Computed values

PW91 run on In4PSb2As (space group Pm) (remark: doubtful: it includes the strain energy of another functional's geometry) finished: In4PSb3–In4PAs3 mixing energy (Pmm2 endmembers as reference) = 4.302 meV atom⁻¹
DFT (PBEsol) run on bcc elemental iron (111) surface, 14.6 Å thick film finished: average DOS within approximately ±0.2 eV of the Fermi level = 1.073 states/eV per atom, spin polarization P close to the Fermi level = 24.69 %, largest single-site spin moment (m_max) = 2.737 μ_B
DFT (PBEsol) run on Ti2SiGe3 (100) surface (space group C2), 4.3 Å thick film finished: surface energy per unit area = 1.45 J/m2
DFT-LDA run on C54 TiSi2 (space group Fddd), (100) surface, 4.8 Å film finished: E_vac − E_F = 4.06 eV; vs measured: TiSi2 (Fddd): work function 3.95 eV
DFT (r2SCAN) run on Pt2IrNiSi4 (space group Pm) finished: average DOS within approximately ±0.4 eV of the Fermi level = 0.223 states/eV per atom
DFT-LDA run on MnHfO3 (space group R3c) finished: calculated largest gap near E_F = 1.448 eV, calculated gap between the highest occupied and lowest unoccupied levels = 1.448 eV
AM05 run on elemental silicon, neutral lithium at an interstitial site, 32 atoms per supercell, pure elements as reference (remark: doubtful: it includes the strain energy of another functional's geometry) finished: ΔE_f = 0.14 eV
HSE06@PBE run on Ba3Sr3P4O16 (space group C2/m), nitrogen at the oxygen position (site 1 of 6), 1/16 substitution finished: calculated largest gap near E_F = 3.946 eV, calculated gap between the highest occupied and lowest unoccupied levels = 2.256 eV, net spin magnetization integrated over the cell = 1 μ_B, largest single-site spin moment (m_max) = 0.263 μ_B
PW91 run on YScN2 (110) surface (space group P4/mmm), 9.4 Å thick film finished: EA = 3.06 eV
PET-MAD-S 1.6 (machine-learned potential) run on Hg2STe (11-20) surface (space group R3m), 8.7 Å thick film finished: surface energy per unit area = 0.13 J/m2
DFT (PBEsol) run on Al5PAs3Sb (010) surface (space group Imm2), 8.2 Å thick film finished: VBM depth below vacuum = 4.88 eV
DFT (r2SCAN) run on LuScNi2Sb2 (space group R3m) finished: a = 4.355 Å, lattice parameter c = 21.36 Å
DFT (PBEsol) run on Ni2GaAl2 (space group P3m1) finished: C33 = 318.2 GPa, C44 = 85.31 GPa
DFT (PBE) run on Ga3P2As (space group Imm2), (100) surface, 7.8 Å film finished: VBM depth below vacuum = 5.23 eV
PBE+D3 run on Ga8Se7S (space group P3m1), neutral vacant selenium site (site 4 of 7), 48-site supercell finished: calculated largest gap near E_F = 0.412 eV, calculated gap between the highest occupied and lowest unoccupied levels = 0.412 eV
DFT-LDA run on tetragonal tin(II) oxide finished: average DOS within approximately ±0.2 eV of the Fermi level = 0.050 states/eV per atom
WC run on delta-WN (space group P-6m2), (11-20) surface, 14.3 Å film finished: E_vac − E_F = 4.30 eV; vs measured: WN (phase not stated): work function 5 eV (capacitor top electrode material)
revPBE+D3 run on CaCdS2O8 (010) surface (space group Amm2), 10.4 Å thick film finished: calculated direct gap E_g,dir = 3.845 eV
DFT (PBE) run on HfSiO4 (space group Cmmm), neutral Si vacancy, 24-atom cell, from the pure elements (remark: doubtful: it includes the strain energy of another functional's geometry) finished: ΔE_f = 11.81 eV
DFT-LDA run on GeSiO4 (space group C2221) finished: mean atomic volume = 13.2 Å³ per atom
DFT (PBEsol) run on BaAl5O9 (space group P63/mmc), carbon at the oxygen position (site 1 of 3), 1/18 substitution finished: average DOS within approximately ±0.4 eV of the Fermi level = 0.312 states/eV per atom
optB86b-vdW run on Si2CGe (11-20) surface (space group P3m1), 7.1 Å thick film finished: calculated electronic band gap = 0.36 eV
DFT (PBEsol) run on CaCuO2 (space group P4/mmm), Sr substituting for Ca, 1 in 8 finished: average DOS within approximately ±0.4 eV of the Fermi level = 0.181 states/eV per atom
DFT (PBEsol) run on CsKF2 (space group P4/mmm) finished: a = 4.030 Å, lattice parameter c = 5.676 Å
DFT (PBEsol) run on Ru2CoNi (110) surface (space group Pmmm), 4.2 Å thick film finished: surface energy per unit area = 2.39 J/m2
DFT (PBE) run on WSSe, neutral vacant selenium site in a sheet, 36-site supercell (remark: doubtful) finished: VBM depth below vacuum = 5.12 eV
MACE-MPA-0+D3(BJ) (machine-learned potential) run on BiSbSTe2 (space group R3m) finished: G_VRH = 17.23 GPa, modulus of elasticity (Hill average) = 45.08 GPa, C11 = 72.80 GPa, C12 = 32.55 GPa, C13 = 29.66 GPa, C33 = 41.04 GPa
DFT (PBE) run on 4H-germanium finished: mean atomic volume = 23.9 Å³ per atom; vs measured: Ge (Fd-3m): volume 22.63 Å³/atom (298 K, diffraction)
DFT (PBE) run on BeGeAs2 (space group R3m), (11-20) surface, 9.7 Å film finished: EA = 4.81 eV
SCAN run on HfTaNb2C4 (space group P4/mmm) (remark: doubtful) finished: average DOS within approximately ±0.4 eV of the Fermi level = 0.316 states/eV per atom
DFT (r2SCAN) run on WMo (001) surface (space group P21/m), 15.4 Å thick film finished: E_vac − E_F = 4.32 eV
HSE03 run on Al5P2As3 (010) surface (space group Cm), 7.9 Å thick film finished: calculated electronic band gap = 1.73 eV